DFT results

r²SCAN predicts that TaAu3 intermetallic (space group No. 59) has an average volume per atom of 17.2 A^3/atom.
HSE06 gives Ga2Al2BAs5 (space group R3m) an average volume per atom of 21.0 A^3/atom.
MACE-MPA-0 (machine-learned potential) gives Ti2Al2C3 (titanium aluminum carbide) (space group No. 12) an average volume per atom of 11.5 A^3/atom.
rVV10 gives InB2N3 (space group No. 176) (external pressure of 2 GPa) an average volume per atom of 11.0 A^3/atom.
PBEsol gives TiNi2Zn3 intermetallic (space group No. 123) an average volume per atom of 12.6 A^3/atom.
rigid-ion Morse (force field) gives anatase-type ZrO2 (space group I41/amd) an average volume per atom of 14.2 A^3/atom. Measurements on ZrO2 (P21/c) find a volume of 11.73 Å³/atom (298 K, diffraction).
SevenNet-0+D3(BJ) (machine-learned potential) predicts that C3H3IO2 (space group No. 64) (external pressure of 1.5 GPa) has an average volume per atom of 11.8 A^3/atom. In experiments on C3H3IO2 (Cmce) at ambient pressure, the volume is 13.97 Å³/atom (213 K, diffraction).
PET-OMat-S (machine-learned potential) gives TlInSn2Bi2 intermetallic (space group No. 1) an average volume per atom of 30.3 A^3/atom.
CHGNet 0.3.0 (machine-learned potential) predicts that NiAs-type SnAu has an average volume per atom of 24.0 A^3/atom. Measurements on it find a volume of 22.35 Å³/atom (diffraction).
r²SCAN predicts that YPd5Al2 intermetallic (space group No. 139) has an average volume per atom of 15.7 A^3/atom.
HSE06 gives ZnMgCd4Se4Te2 (space group No. 25) (external pressure of 3 GPa) an average volume per atom of 28.0 A^3/atom.
r²SCAN predicts that Ca2LuNi7P3 (space group I-4m2) has an average volume per atom of 14.5 A^3/atom.
PET-OMat-S (machine-learned potential) gives Mg2Cd8SeSTe8 (space group No. 1) an average volume per atom of 34.0 A^3/atom.
r²SCAN gives Hf5ZrZn2O2 (hafnium zirconium zinc oxide) (space group No. 38) (external pressure of 8 GPa) an average volume per atom of 15.6 A^3/atom.
r²SCAN gives La3Cu (space group Imm2) an average volume per atom of 30.3 A^3/atom.
WC predicts that AuZnAs (gold zinc arsenide) (space group No. 186) has an average volume per atom of 20.2 A^3/atom.
PET-OMat-S (machine-learned potential) predicts that Ti3Se4 (titanium selenide) (space group No. 12) (ε_[001] = -0.75%, uniaxial) has an average volume per atom of 19.8 A^3/atom.
r²SCAN gives Pd2AuCoSn4 (space group P-3m1) an average volume per atom of 19.8 A^3/atom.
PBEsol predicts that pyrochlore V2Lu2O7 (external pressure of 8 GPa) has an average volume per atom of 10.6 A^3/atom.
HSE06 predicts that Ba3GeAlSn2 (space group No. 44) has an average volume per atom of 35.0 A^3/atom.
PBEsol gives Pb3Si3N8 (space group No. 174) ((0001) biaxial strain, ε = -0.8%) an average volume per atom of 13.5 A^3/atom.
rev-vdW-DF2 predicts that Cu2Bi2O2SSe (space group P4mm) has an average volume per atom of 16.8 A^3/atom.
rev-vdW-DF2 gives Mo2SSe3 (space group No. 156) ((0001) biaxial strain, ε = +3%) an average volume per atom of 20.7 A^3/atom.
rev-vdW-DF2 gives VW2Si6 (vanadium tungsten silicide) (space group No. 71) (external pressure of 12 GPa) an average volume per atom of 12.7 A^3/atom.